First-principles data

With PW91, we obtain for Na2Re2AsP (No. 99) a density of states within about 0.2 eV of the Fermi energy of 0.509 states/eV per atom.
Calculations on TiTa2NbC4 (No. 10) (+1.5% biaxial strain in the (001) plane) with r2SCAN yield a largest Ta–ligand distance in the first coordination shell of 2.243 Å and an out-of-plane strain ε⊥ for the (001) orientation of -0.937 %.
With LDA, we obtain for Co4InTl (No. 187) a density of states within about 0.2 eV of the Fermi energy of 1.817 states/eV per atom, a spin polarisation in the vicinity of the Fermi level of -66.55 % and a largest single-site spin moment (m_max) of 1.296 Bohr magnetons.
With r2SCAN, we obtain for Cs2AgCrCl6 (No. 164) (remark: doubtful) a mh* (harmonic average over directions) of 4.176 m0.
With PBE+D3(BJ), we obtain for AlB5N4P2 (No. 8) a unit-cell edge length a of 14.47 Å, a cell parameter along the b axis of 2.795 Å, a length of lattice vector c of 9.047 Å, a calculated density of 2.252 g/cc, a ⟨dNN⟩ of 1.569 Å and a lattice angle β of the conventional cell of 126.7 deg.
With SevenNet-0+D3(BJ) (machine-learned potential), we obtain for MgZr2O5 (Cmcm) a shear modulus (VRH average) of 53.83 GPa, a Young's modulus (Voigt–Reuss–Hill average) of 143.2 GPa, a Voigt-Reuss-Hill Poisson ratio ν_VRH of 0.331, a polycrystalline P-wave velocity of 6.994 km/s, a speed of sound (shear waves, polycrystal) of 3.518 km/s and a ΘD (elastic) of 491.0 K.
With LDA, we obtain for fluorite cadmium fluoride a compression modulus of 130 GPa. As measured, it has a bulk modulus of 105.4 GPa (adiabatic).
Calculations on CsCl-type LuIr (+0.5% biaxial strain in the (001) plane) with PBEsol (remark: doubtful) yield a density of states within about 0.2 eV of the Fermi energy of 0.219 states/eV per atom and a Fermi-surface average of vF of 2.459 10⁵ m/s.
With rev-vdW-DF2, we obtain for galena (PbS) (Fm-3m) a calculated density of 7.498 g/cc, a ⟨dNN⟩ of 2.981 Å, a unit-cell edge length a of 5.962 Å and a mean bond length between the S site and its 6 nearest neighbours of 2.981 Å. As measured, it has a density of 7.61 g/cm³ (298 K) and a = 5.93 Å (powder X-ray diffraction).
Calculations on LiH (Fm-3m) (-1% biaxial strain in the (001) plane) with GW (G0W0@PBE) yield a computed Eg of 4.67 eV.
With PBE+D3(BJ), we obtain for zinc silicon nitride (No. 187) a frequency of the lowest Γ-point optical mode (negative values denote imaginary frequencies) of -223.3 cm^-1.
With PBE, we obtain for ringwoodite (magnesium orthosilicate) a frequency of the lowest Γ-point optical mode (negative values denote imaginary frequencies) of 191.9 cm^-1.
With r2SCAN, we obtain for Ba2ZrTiO6 (No. 123) a mh* (harmonic average over directions) of 1.287 m0.
Calculations on NaHZnSiO4 (P212121) (+2.25% biaxial strain in the (100) plane) with PBEsol (remark: doubtful) yield a mh* (harmonic average over directions) of 2.687 m0.
With PBE+D3, we obtain for magnesium germanium nitride (No. 160) a frequency of the lowest Γ-point optical mode (negative values denote imaginary frequencies) of 133.8 cm^-1.
With LDA, we obtain for wurtzite aluminum antimonide (-1.5% biaxial strain in the (10-10) plane) (remark: without LO-TO splitting) a highest phonon wavenumber at q = 0 (without LO–TO splitting) of 337 cm^-1. Measurements on unstrained AlSb (F-43m) find a highest zone-centre phonon of 319 cm⁻¹ (infrared reststrahlen reflectivity).
Calculations on WMoP2As2 (No. 8) (+2% uniaxial strain along [001]) with AM05 yield a computed Eg of 0.00 eV.
With PET-OMAD-S+D3(BJ) (machine-learned potential), we obtain for HgZnS2 (No. 156) (+1% biaxial strain in the (10-10) plane, other dimensions held) an elastic strain energy of 2.205 meV per atom and a direction-averaged in-plane stress σip (positive for tension) of 1.591 GPa.
With PBEsol, we obtain for ScAl2GaO6 (R3) a formation energy from the elements of -2.91 eV/atom.
With r2SCAN+D4, we obtain for MgB2H8 (No. 102) a computed minimum direct band gap of 5.789 eV.
Calculations on 24R-silicon carbide (+1.2% uniaxial strain along [1-100]) with PBE yield an elastic strain energy of 2.102 meV per atom and an axial stress under uniaxial loading (tensile positive) of 5.401 GPa.
Calculations on AgHF2 (R-3m) with r2SCAN yield a C33 of 71.64 GPa, a C44 of 2.32 GPa, a Voigt-Reuss-Hill Poisson ratio ν_VRH of 0.479, a polycrystalline P-wave velocity of 3.315 km/s, a speed of sound (shear waves, polycrystal) of 0.669 km/s and a ΘD (elastic) of 94.53 K.
Calculations on Pt2Ni2GeSi3 (No. 6) (+0.8% biaxial strain in the (001) plane) with PBEsol yield a largest Ni–ligand distance in the first coordination shell of 2.913 Å and an out-of-plane strain ε⊥ for the (001) orientation of -0.835 %.
With WC, we obtain for Pd2HgCoO4 (No. 12) a density of states within about 0.2 eV of the Fermi energy of 0.456 states/eV per atom.